Calculations on m-ZrO2(1 1 0) (10.9 Å film) with HISS yield a calculated band gap Eg of 6.04 eV. In experiments on bulk ZrO2 (P21/c), the band gap is 5.5 eV.